MGGAC predicts that Ba2ScRuO6 (Fm-3m, no. 225) (remark: not the ground state) has a magnetic moment of 0.3 μB/atom.
r²SCAN predicts that AgNi5 (Pmmm, no. 47) (on the lattice of AgCu5) has a magnetic moment of 0.6 μB/atom.
PBEsol+U gives EuAgSn3 (I4mm, no. 107) a magnetic moment of 1.4 μB/atom.
r²SCAN gives HfVS2Se2 (P2/m, no. 10) a magnetic moment of 0.2 μB/atom.
rev-vdW-DF2+SOC predicts that MnS2 (R-3m, no. 166) has a magnetic moment of 1.0 μB/atom.
WC predicts that CrO (P42/mmc, no. 131) (remark: not the ground state) has a magnetic moment of 1.6 μB/atom.
HSE06 gives NiSnF6 (R-3, no. 148) (-1% uniaxial strain along [0001]) a magnetic moment of 0.2 μB/atom.
r²SCAN+D3(BJ)-ATM predicts that NaRhF6 (R-3) has a magnetic moment of 0.2 μB/atom.
HSE06 predicts that TaRuNi4 (F-43m, no. 216) has a magnetic moment of 0.5 μB/atom.
HSE06 gives Mg2Mn3O8 (P63mc, no. 186) a magnetic moment of 0.7 μB/atom.
HISS predicts that Y2MnRu3Si4 (C222, no. 21) has a magnetic moment of 0.3 μB/atom.
r²SCAN+rVV10 gives Fe2CoGe (P4/mmm) (-1% biaxial strain in the (100) plane) a magnetic moment of 1.8 μB/atom. As measured, unstrained Fe2CoGe (F-43m) has a saturation moment per atom of 1.25 μB (polycrystal, 5 K, SQUID magnetometry at 5 T).